First-principles data

compound & space group & system & expt. & theory & remark & top zone-centre optical mode [1/cm] \\
\hline
HfZrN$_2$ & P$\bar{6}$m2 & - & - & PBE & without LO-TO splitting & 632 \\
AgAlO2 & P63/mmc & +4.5% biaxial strain in the (0001) plane, other dimensions held & unstrained AgAlO2 (3-layer polytype, R-3m): highest zone-centre phonon = 711 cm⁻¹ (powder, Raman) & PBEsol & without LO-TO splitting & 716 \\
WAlB$_3$ & Cm & - & - & SevenNet-0 (machine-learned potential) & without LO-TO splitting & 700 \\
In$_2$Ga$_3$P$_5$ & C2 & - & - & PBE & without LO-TO splitting & 355 \\
MgZnCl$_4$ & C2/m & biaxially strained by -1.6% in the (100) plane & - & PBE+D3(BJ) & without LO-TO splitting & 338 \\
Sn$_3$Si$_5$ & P3m1 & - & - & PET-OMat-S (machine-learned potential) & without LO-TO splitting & 434 \\
NiAs-type MnSe & P63/mmc & -1% biaxial strain in the (0001) plane & - & PBE & without LO-TO splitting & 193 \\
germanium (Ge) & Cmcm & - & Ge (diamond, Fd-3m): highest zone-centre phonon = 300.6 cm⁻¹ (Raman) & GFN1-xTB (tight binding) & without LO-TO splitting & 239 \\
delta-titanium mononitride & - & - & - & r2SCAN & without LO-TO splitting & 525 \\
YGa$_2$AlO$_6$ & R3 & - & - & SevenNet-l3i5 (machine-learned potential) & without LO-TO splitting & 639 \\
Sn3GeSi2N8 & Pm & - & - & PET-OMAD-S (machine-learned potential) & without LO-TO splitting & 954 \\
Zn2NBr & - & sheet, -2% biaxial strain in its plane & - & PBE & without LO-TO splitting & 584 \\
hafnium germanate (HfGeO$_4$) & P$\bar{4}$m2 & fixed HfTiO$_4$ cell & - & PBEsol & without LO-TO splitting & 721 \\
Ge$_7$C & P3m1 & - & - & PET-OMAD-S (machine-learned potential) & without LO-TO splitting & 610 \\
wurtzite cadmium(II) selenide & P6$_3$mc & - & - & vdW-DF-C09 & without LO-TO splitting & 196 \\
rock-salt PbTe & Fm-3m & - & highest zone-centre phonon = 31.46 cm⁻¹ (rocksalt, 296 K, inelastic neutron scattering) & PBEsol & without LO-TO splitting & 46 \\
BiVC$_2$ & R3m & - & - & PBE+D3(BJ) & without LO-TO splitting & 712 \\
B2 caesium iodide & - & - & highest zone-centre phonon = 63.7 cm⁻¹ (give or take 1.7) & PBEsol & without LO-TO splitting & 58 \\
InGaN$_2$ & P$\bar{4}$m2 & strained +5.4% in shear between [110] and [001] & - & PBE & without LO-TO splitting & 592 \\
platinum monogermanide (PtGe) & Pnma & fixed NiGe cell & - & PBEsol & without LO-TO splitting & 331 \\
WMo$_2$ & Fmmm & - & - & SevenNet-0 (machine-learned potential) & without LO-TO splitting & 179 \\
rock-salt gallium(III) nitride & Fm$\bar{3}$m & - & GaN (F-43m): highest zone-centre phonon = 552 cm⁻¹ & PBE & without LO-TO splitting & 213 \\
YSeH & P-6m2 & +1% biaxial strain in the (0001) plane & - & PBE & without LO-TO splitting & 1006 \\
BiSbSe$_2$Te & - & two-dimensional structure, under an in-plane biaxial strain of +1.5% & - & PBEsol & without LO-TO splitting & 181 \\
InGa3Se2S2 & P3m1 & - & - & optB88-vdW & without LO-TO splitting & 317 \\
FeSi-type ruthenium monosilicide & P2$_1$3 & pressure: 4.5 GPa & - & PBEsol & without LO-TO splitting & 459 \\
tungsten dinitride (WN$_2$) & P$\bar{6}$m2 & uniaxial [1$\bar{1}$00] strain of -1% & - & r2SCAN & without LO-TO splitting & 1087 \\
2H-tungsten(IV) selenide & - & uniaxial [11$\bar{2}$0] strain of +3%, laterally clamped & unstrained WSe2 (P63/mmc): highest zone-centre phonon = 310 cm⁻¹ (resonant Raman scattering) & GFN1-xTB (tight binding) & without LO-TO splitting & 305 \\
B2 FeRh & Pm-3m & - & - & PET-OMat-S (machine-learned potential) & without LO-TO splitting & 191 \\
BN & - & sheet, +1.2% uniaxial strain along a shortest lattice vector & - & Tersoff (force field) & without LO-TO splitting & 1656 \\
Ge$_3$Si & P$\bar{4}$m2 & biaxially strained by -2% in the (100) plane & - & PET-MAD-S 1.6 (machine-learned potential) & without LO-TO splitting & 410 \\
Si2GeO6 & C2 & +1.6% biaxial strain in the (010) plane & - & rigid-ion Morse (force field) & without LO-TO splitting & 1051 \\